Calculated properties

PBE run on NaFeO2 (space group C2/m), -0.75% biaxial strain in the (001) plane finished: volume = 10.7 Å³ per atom [experiment: unstrained NaFeO2 (Pna21): volume 13.60 Å³/atom (diffraction)]
PET-OMAD-S (machine-learned potential) run on tetragonal Sn2TeS (space group P4/mmm, no. 123) finished: volume = 27.7 Å³ per atom
PBE run on trigonal Hg8S4Te3Se (space group P3m1, no. 156) finished: volume = 31.1 Å³ per atom
MS2 run on CrB-type HfAl (space group Cmcm, no. 63), under 20 GPa pressure finished: volume = 16.4 Å³ per atom
PBE run on artroeite (H2PbAlO2F3) finished: volume = 11.5 Å³ per atom [experiment: volume 11.03 Å³/atom (diffraction)]
WC run on tetragonal RbLaSn2S6 (space group P4/mmm, no. 123) finished: volume = 25.3 Å³ per atom
LDA run on RhRu2Al3 (space group P-3m1) finished: volume = 12.9 Å³ per atom
PET-OMat-S (machine-learned potential) run on rhombohedral NiPd (space group R-3m, no. 166) finished: volume = 13.3 Å³ per atom